DFT results

formula & space group & system & measured & theory & remark & result \\
\hline
O$_2$RuS$_2$Sr$_2$ & Imm2 & - & - & rSCAN & doubtful: it includes the strain energy of another functional's geometry & formation energy -1.75 eV per atom \\
ordered InSe$_{0.5}$S$_{0.5}$ & P$\bar{6}$m2 & - & - & PBE+D4 & - & reciprocal of the direction-averaged inverse hole effective mass 0.141 mₑ; polycrystalline shear modulus in the Voigt-Reuss-Hill approximation 17.05 GPa; Hill Young's modulus E$_H$ 43.21 GPa; C$_{11}$ 70.28 GPa; C$_{12}$ 24.90 GPa \\
LaNaO$_6$Ti$_2$ & P4/mmm & biaxial ε$_∥$ = +2%, (110) plane & - & PBE & - & volume 12.3 Å3/atom \\
berlinite (AlPO4) & P3121 & +3% uniaxial strain along [11-20], other dimensions held & - & PBEsol & - & conduction-band effective mass 0.52 mₑ \\
zinc-blende Si$_{0.5}$Ge$_{0.5}$ & F$\bar{4}$3m & biaxial ε$_∥$ = -1.5%, (001) plane & - & Tersoff (force field) & - & lowest zone-centre optic mode frequency (negative when imaginary) 447.7 cm-1 \\
AgAuNb$_2$Sc$_2$ & P$\bar{1}$ & ordered C2/m structure & - & optB86b-vdW & - & DOS near E$_F$ (about ±0.4 eV) 0.799 states/eV per atom \\
CoFe$_3$Ni$_5$Pt$_3$ & Pmm2 & biaxial ε$_∥$ = +1%, (001) plane & - & PW91 & - & calculated electronic band gap 0.00 eV \\
In$_6$NSb$_5$ & P31m & - & - & PBEsol & - & volume 30.4 Å3/atom \\
O$_3$PbSn & Cmcm & - & - & MACE-MPA-0+D3(BJ) (machine-learned potential) & - & polycrystalline shear modulus in the Voigt-Reuss-Hill approximation 46.39 GPa; Hill Young's modulus E$_H$ 118.1 GPa; ν$_H$ 0.273 \\
Se$_4$TiW & P$\bar{6}$m2 & - & - & rev-vdW-DF2 & - & formation energy -0.77 eV per atom \\
Au$_3$RbSe$_2$ & P$\bar{3}$m1 & biaxial ε$_∥$ = +2.4%, (0001) plane & - & revPBE & - & reciprocal of the direction-averaged inverse hole effective mass 0.677 mₑ; E$_{strain}$ 2.280 meV atom⁻¹; average in-plane stress (tensile positive) 0.435 GPa \\
InAlGaN3 & Cm & - & - & PBE & - & volume 12.7 Å3/atom \\
C$_3$Li$_2$Sn$_2$ & R3m & biaxial ε$_∥$ = -0.8%, (0001) plane & - & PBEsol & - & lattice parameter along the a axis 3.465 Å; c lattice constant 27.68 Å; density ρ 4.975 g/cm3; mean nearest-neighbour distance 2.157 Å; minimum first-shell distance around Li 2.155 Å; distance from Li to its farthest first-shell neighbor 2.426 Å \\
wurtzite InAs & P63mc & -2% biaxial strain in the (0001) plane & InAs (wurtzite, P63mc): band gap 0.44 eV (nanostructure, 300 K, polarized photocurrent spectroscopy) & HSE06 & - & calculated electronic band gap 0.54 eV \\
AuCr$_4$InTe$_8$ & F$\bar{4}$3m & - & - & LDA & - & total magnetic moment per atom 0.84 μB/atom \\
Al$_2$CoNb & P4/mmm & magnetic moments reversed on every other (001) plane & - & PBEsol & - & total magnetic moment per atom 0.00 μB/atom \\